DFT results

Within DFT (PBE), Fe$_{2}$GaP (space group P2$_{1}$) is found to have a net magnetic moment μ of 0.51 μB/atom.

Within DFT (PBE), ordered MnS$_{0.5}$Se$_{0.5}$ (space group R$\bar{3}$m) (biaxial ε$_{∥}$ = +1.5%, (0001) plane) is found to have a net magnetic moment μ of 0.00 μB/atom.

RhCoPd$_{2}$ (space group C2/m) was studied in DFT (r2SCAN), where its net magnetic moment μ equals 1.00 μB/atom.

VSnTe4 (space group P3m1) (spins ferromagnetic) was studied in DFT (LDA), where its net magnetic moment μ equals 0.24 μB/atom.

Mn$_{3}$Si (space group Pm$\bar{3}$m) was studied in DFT (PBEsol), where its net magnetic moment μ equals 1.20 μB/atom.

CaMn4O8 (space group R-3m) (+1% biaxial strain in the (0001) plane) was studied in PW91, where its net magnetic moment μ equals 0.77 μB/atom.

Within DFT (PBE), Mn$_{5}$Ni$_{3}$Al$_{5}$ (space group R3m) is found to have a net magnetic moment μ of 0.47 μB/atom.

Fe$_{4}$Co$_{3}$Mn (space group P4/mmm) was studied in DFT (PBE), where its net magnetic moment μ equals 2.07 μB/atom.

Within PBE+U, CdMnS2 (space group P3m1) (remark: not the ground state) is found to have a net magnetic moment μ of 1.25 μB/atom.

Within DFT (LDA), MnBr$_{2}$ (space group C2/m) (pressure: 4.5 GPa) is found to have a net magnetic moment μ of 0.00 μB/atom.

Ge$_{2}$VBiS$_{5}$ (space group P3m1) (pressure: 1.5 GPa) was studied in DFT (LDA), where its net magnetic moment μ equals 0.22 μB/atom.

CsLuMn2O6 (space group P-6m2) (at 6 GPa) was studied in DFT (PBEsol), where its net magnetic moment μ equals 0.51 μB/atom.

EuPbTe$_{2}$ (space group R$\bar{3}$m) was studied in DFT (PBE), where its net magnetic moment μ equals 1.75 μB/atom.

Within PBE+D3(BJ), Re$_{3}$VS$_{5}$Se$_{3}$ (space group P3m1) is found to have a net magnetic moment μ of 0.01 μB/atom.

ordered Sr$_{0.5}$Ca$_{0.5}$Ni$_{2}$O$_{4}$ (space group Pmmn) was studied in PBE+U, where its net magnetic moment μ equals 0.29 μB/atom.

HfVGe2 (space group R-3m) (on the lattice of HfTiGe2) was studied in DFT (PBE), where its net magnetic moment μ equals 0.22 μB/atom.

Fe$_{2}$CoNi (space group P4mm) was studied in DFT (PBEsol), where its net magnetic moment μ equals 1.92 μB/atom.

Within PBE+U, ilmenite TiFeO$_{3}$ is found to have a net magnetic moment μ of 0.80 μB/atom.

LaFeGe (space group P-62m) (on the lattice of ScFeGe) was studied in DFT (PBE), where its net magnetic moment μ equals 0.45 μB/atom.

CoPtNi (space group P3m1) (under uniaxial strain of -0.75% in the [11$\bar{2}$0] direction) was studied in DFT (PBEsol), where its net magnetic moment μ equals 0.89 μB/atom.

Zr$_{2}$SnMoTe$_{8}$ (space group P2/m) was studied in hybrid DFT (HSE06) (remark: not the ground state), where its net magnetic moment μ equals 0.13 μB/atom.

Zn$_{2}$Co$_{3}$NiO$_{8}$ (space group R$\bar{3}$m) was studied in DFT (r2SCAN), where its net magnetic moment μ equals 0.07 μB/atom.

L10 FePt (space group P4/mmm) (biaxial ε$_{∥}$ = +1%, (001) plane) was studied in DFT (LDA), where its net magnetic moment μ equals 1.54 μB/atom. Experiment gives unstrained FePt (P4/mmm) a net moment of 1.7 μB/atom.

Within DFT (PBEsol), CrN (space group I4/mmm) (biaxial ε$_{∥}$ = +2.4%, (001) plane) is found to have a net magnetic moment μ of 0.00 μB/atom.

Mn3Co3Pt2 (space group P4mm) (+2% biaxial strain in the (001) plane) was studied in DFT (r2SCAN) (remark: not the ground state), where its net magnetic moment μ equals 2.27 μB/atom.

Within hybrid DFT (HSE06), Cd$_{3}$MnTe$_{4}$ (space group Pmm2) is found to have a net magnetic moment μ of 0.00 μB/atom.

Within DFT (PBEsol), full-Heusler Co$_{2}$FeSn is found to have a net magnetic moment μ of 1.41 μB/atom. When Co2FeSn (Fm-3m) is measured, the saturation moment per atom is 1.295 μB (film, 5 K, magnetometry).

Within rSCAN, CoFe$_{3}$ (space group P4/mmm) is found to have a net magnetic moment μ of 2.42 μB/atom. Experimentally, Fe0.75Co0.25 (alloy, Im-3m) has a saturation moment per atom of 2.45 μB (magnetization).

Hf$_{2}$FePt$_{3}$ (space group R$\bar{3}$m) was studied in DFT (LDA), where its net magnetic moment μ equals 0.30 μB/atom.

Within DFT (PBEsol), Fe$_{3}$Rh (space group Fm$\bar{3}$m) is found to have a net magnetic moment μ of 2.26 μB/atom. When Fe0.75Rh0.25 (alloy) is measured, the saturation moment per atom is 2.39 μB (0 K).

Mg$_{3}$CoF$_{8}$ (space group Cmmm) was studied in PBE+U, where its net magnetic moment μ equals 0.25 μB/atom.

Within DFT (PBE), FeSi (space group P2$_{1}$3) (constrained to the RuSi lattice) is found to have a net magnetic moment μ of 0.52 μB/atom. In the lab, unstrained FeSi (phase not stated) shows a saturation moment per atom of 0.1 μB (5 K, disordered alloy, per Fe atom, magnetisation measurements).